Crystal & Symmetry & System & measured & Method & Remark & Result \\
\hline
Pd$_{3}$Pb & #166 & - & Pd3Pb (Pm-3m): density = 13.32 g/cm³ (synthetic) & DFT-r2SCAN & - & lattice constant a 5.766 Å; lattice constant c 7.065 Å; density 12.89 g/cm³; mean distance to the nearest neighbour 2.883 Å; mean distance from Pb to its 12 nearest neighbours 2.883 Å \\
Y$_{2}$Ge$_{5}$ & #59 & (100)-oriented surface, 3.9 Å thick & - & DFT-HSE06 & - & calculated band gap 0.00 eV \\
SrPd$_{2}$GeP & #107 & point defect Cd$_{Pd}$, substitution level 1/10 & - & rev-vdW-DF2 & - & density of states within about 0.4 eV of the Fermi level 0.420 states/eV per atom \\
YAu3 & Pmmn & (001) surface, 5.1 Å film & - & DFT-HSE06 & - & work function 4.13 eV \\
ZrSi$_{2}$ & #63 & (100)-oriented surface, 5.5 Å thick & - & DFT-PBEsol & - & mean distance to the nearest neighbour 2.521 Å; distance between the film's outermost nuclei 3.817 Å; shortest distance between two atoms 2.328 Å \\
Ba$_{3}$SrNb$_{2}$O$_{9}$ & #164 & point defect Cs$_{Ba}$ (12-fold site), substitution level 1/9 & - & BEEF-vdW & - & net spin moment of the cell 0.999 μB; largest spin moment on one atom 0.113 μB \\
Ir$_{4}$Zn$_{5}$ & #139 & (110)-oriented surface, 16.9 Å thick & - & DFT-r2SCAN & - & density of states within about 0.2 eV of the Fermi level 0.691 states/eV per atom \\
WTi$_{2}$IrO$_{8}$ & #35 & point defect F$_{O}$ (site 2 of 4), doped with 3.12% fluorine & - & DFT-HSE06 & doubtful: this method may have relaxed the cell to another structure than the given one & density of states within about 0.4 eV of the Fermi level 0.093 states/eV per atom \\
Ta4Co7IrAl4 & Immm & close pair & - & DFT-r2SCAN & - & density of states within about 0.4 eV of the Fermi level 0.202 states/eV per atom; spin polarisation near the Fermi level 98.39 %; net spin moment of the cell 16 μB; largest spin moment on one atom 1.302 μB \\
SrLa$_{5}$Au$_{6}$ & #12 & point defect Ag$_{Au}$ (next to 6 Au, 6 La and 2 Sr), substitution level 1/18 & - & WC & - & density of states within about 0.4 eV of the Fermi level 0.853 states/eV per atom \\
GaSb & #119 & - & - & vdW-DF3-opt2 & - & density of states within about 0.2 eV of the Fermi level 0.403 states/eV per atom; mean Fermi velocity 11.70 10⁵ m/s \\
Mg$_{3}$Y$_{3}$RhPd$_{2}$ & #189 & (10$\bar{1}$0)-oriented surface, 19.0 Å thick & - & optPBE-vdW & - & calculated band gap 0.00 eV \\
V$_{3}$WRu$_{2}$ & - & (010) slab, around 13 Å thick, {110} surface in the parent cubic setting, substitutional Fe on the outermost Ru sites & - & DFT-PBEsol & - & work function 4.74 eV \\
TaPd$_{2}$ & #71 & (100)-oriented surface, 7.1 Å thick & - & DFT-HSE06 & - & work function 4.45 eV \\
beta-SeO2 & Pmc21 & Nb substituting for Se (site 1 of 2), 1 in 8 & - & MS-B86bl & - & calculated widest gap near the Fermi level 2.723 eV; calculated gap between filled and empty levels 0.971 eV \\
alpha-V2O5 & Pmmn & (100) surface, 8.8 Å film & V2O5 (Pmmn): electron affinity = 6.46 eV & HSEsol & - & electron affinity 5.32 eV \\
ordered Ba$_{0.5}$Sr$_{0.5}$FeO$_{3}$ & #123 & point defect V$_{Sr}^{0}$, 40-atom simulation cell & - & PBEsol+DMFT & - & largest lasting moment of a d shell in the paramagnet 3.585 μB; largest instantaneous moment of a d shell 3.772 μB \\
Au$_{2}$In$_{6}$Sn & #164 & - & - & DFT-PBEsol & doubtful & density of states within about 0.4 eV of the Fermi level 0.323 states/eV per atom \\
CaCoPdGe$_{2}$ & #119 & (100)-oriented surface, 6.1 Å thick & - & DFT-r2SCAN & - & density of states within about 0.2 eV of the Fermi level 0.457 states/eV per atom; spin polarisation near the Fermi level 0.65 % \\
Ca$_{3}$Cu$_{2}$O$_{5}$ & #71 & (010)-oriented surface, 5.7 Å thick & - & DFT-HSE06 & doubtful: this k-mesh is coarse for a metal & ionization potential 4.46 eV \\
GaGe$_{2}$Sb & #122 & point defect V$_{Ge}^{0}$, 32-atom simulation cell & - & DFT-r2SCAN & - & mean outward shift of the defect site's first shell of neighbours 0.080 Å; largest shift of a host atom 0.424 Å \\
TiRuIrSn & #44 & - & - & MACE-MPA-0 (machine-learned potential) & - & volume 15.7 Å³/atom \\
H$_{2}$MnOCl$_{2}$ & #62 & (100)-oriented surface, 4.4 Å thick & - & HSE12 & - & calculated band gap 5.04 eV \\
ordered PbSe$_{0.5}$Te$_{0.5}$ & #31 & (100)-oriented surface, 11.4 Å thick & bulk PbSe0.5Te0.5 (alloy, Fm-3m): band gap = 0.3 eV (300 K, optical gap) & WC & - & calculated band gap 0.55 eV \\
W4Co8NiPt3 & I4/mmm & - & - & DFT-r2SCAN & - & density of states within about 0.4 eV of the Fermi level 0.952 states/eV per atom; energy of mixing from WCo2Pt and WCo2Ni in the P4/mmm structure 3.108 meV/atom \\
ZrCuGe & I4/mmm & In substituting for Ge, 1 in 10 & - & DFT-r2SCAN & - & lattice constant a 3.828 Å; lattice constant c 13.61 Å; mean distance from the doped site to its 9 nearest neighbours 2.764 Å; change in volume per atom 1.734 % \\
Lu$_{2}$Hf$_{4}$C$_{3}$N$_{3}$ & #10 & - & - & DFT-PBEsol & - & volume 12.3 Å³/atom \\
Ta$_{3}$Ti$_{2}$C$_{5}$ & #166 & - & - & DFT-PBEsol & - & density of states within about 0.4 eV of the Fermi level 0.291 states/eV per atom \\
ZrTiNbN3 & C2/c & - & - & PBEsol+DMFT & - & largest lasting moment of a d shell in the paramagnet 0.126 μB; largest instantaneous moment of a d shell 1.608 μB; mass enhancement of the quasiparticles 1.141 \\
monoclinic ZnWO$_{4}$ & - & - & - & r2SCAN+SOC & - & calculated widest gap near the Fermi level 3.285 eV; calculated gap between filled and empty levels 3.285 eV \\
NbSiBi & #129 & - & - & DFT-HSE06 & - & calculated band gap 0.00 eV \\
InSiS$_{3}$ & #162 & 2D sheet, 3 layers thick & - & HSE12s & - & electron affinity 4.32 eV \\